* MnCoNiPb (F-43m), on the lattice of MnCoNiSn: r²SCAN total magnetic moment per atom 1.49 μB/atom
* Sr2GaBiO6 (Fm-3m), on the lattice of Sr2GaTaO6: HSE theoretical band-gap energy 1.63 eV
* ZnIn2 (No. 140), +0.8% uniaxial strain parallel to [001]: GGA-PBE volume 23.1 Å³ per atom
* AuInClBr (No. 38): optB88-vdW (remark: doubtful) DOS within ~0.2 eV of EF 0.046 states/eV per atom
* Y3Os4Fe4C6 (No. 69): GGA-PBE formation enthalpy 0.03 eV/atom
* NiSbS4 (No. 10): GGA-PBE (remark: doubtful: it relaxed to a cell whose proportions differ from the given one's by over 8%) DOS within ~0.2 eV of EF 0.572 states/eV per atom
* Pt5NiSi3 (No. 38), (001) plane strained biaxially by -1%: GGA-PBEsol DOS within ~0.2 eV of EF 0.218 states/eV per atom, E_strain 1.174 meV per atom, mean in-plane stress (negative in compression) -1.455 GPa
* antifluorite potassium hexachloroplatinate: MACE-MPA-0 (machine-learned potential) volume 28.4 Å³ per atom [lab value: volume = 25.14 Å³/atom (100 K, diffraction)]
* TiSi3O8 (No. 5): r²SCAN (remark: doubtful: it includes the strain energy of another functional's geometry) formation enthalpy -3.07 eV/atom
* SnGa4Se7 (No. 7), -1% uniaxial strain parallel to [001]: GLLB-SC theoretical minimum direct energy gap 2.832 eV [lab value: unstrained SnGa4Se7 (Pc): band gap = 2.55 eV]
* W3MoSe8 (No. 44), (010) plane strained biaxially by -2%: PBE+D3(BJ) lattice parameter a 3.215 Å, lattice parameter b 25.75 Å, lattice parameter c 5.569 Å, theoretical density 9.217 g/cm³, mean NN distance 2.522 Å, shortest W–X distance (X in the first shell) 2.519 Å
* RhPtAl2 (No. 123): r²SCAN DOS within ~0.2 eV of EF 0.383 states/eV per atom, avg. Fermi velocity vF 6.151 10⁵ m/s